Calculated properties

tetragonal PtLaP (space group I4_1md, No. 109) / DFT (PBEsol) (remark: without LO-TO splitting) / highest optical phonon frequency at Γ 334 1/cm
tetragonal AgNiHf (space group I4mm, No. 107) / r2SCAN meta-GGA / volume 16.2 Å^3/atom
open-framework Si (Si24), biaxial ε∥ = +1%, (010) plane / DFT-LDA / volume 21.5 Å^3/atom [lab value: unstrained Si (Fd-3m): volume = 20.02 Å³/atom (298 K, diffraction)]
rhombohedral SiGe (space group R-3m, No. 166), biaxial ε∥ = +0.75%, (0001) plane / r2SCAN meta-GGA / strain-induced change in total energy 1.439 meV/atom / ⟨σ∥⟩ (tension positive) 1.531 GPa
tetragonal BNbO4 (space group I-4, No. 82) / DFT (PBEsol) / volume 18.3 Å^3/atom [lab value: BNbO4 (I41/amd): volume = 8.81 Å³/atom (diffraction)]
trigonal TiSi5C6 (space group P3m1, No. 156) / DFT (PBEsol) / volume 10.7 Å^3/atom
orthorhombic V3B4 (space group Immm, No. 71), uniaxial strain ε = -1% along [100] / r2SCAN meta-GGA / distance from V to its farthest first-shell neighbor 2.355 Å / average lateral strain 0.176 %
cubic ZnAg2Sc (space group Fm-3m, No. 225) / HSE06 hybrid DFT / formation energy from the elements -0.23 eV/atom
tetragonal Cd4SeTe3 (space group P-4m2, No. 115) / DFT-LDA / volume 32.0 Å^3/atom
rhombohedral VMgCl6 (space group R-3, No. 148), constrained to the MgCrCl6 lattice / r2SCAN meta-GGA / net magnetic moment μ 0.12 Bohr magnetons per atom
ZrZnCu (space group P-6m2), on the lattice of ZrAuCu / r2SCAN+rVV10 / density of states N(E) averaged over approximately EF ± 0.2 eV 0.631 states/eV per atom / ⟨vF⟩ 4.376 10⁵ m/s / ħω_p (directional average) 4.718 eV / ωp (basal plane) 3.251 eV / intraband plasma energy for polarisation parallel to the c axis 6.756 eV / orientation-averaged ρλ product 10.97 10⁻¹⁶ Ω m²
monoclinic Cu2S (space group C2/m, No. 12) / r2SCAN+D3(BJ) (remark: doubtful: so small a gap may close between the k-points) / theoretical bandgap 0.03 eV [lab value: Cu2S (chalcocite, P21/c): band gap = 1.2 eV (direct)]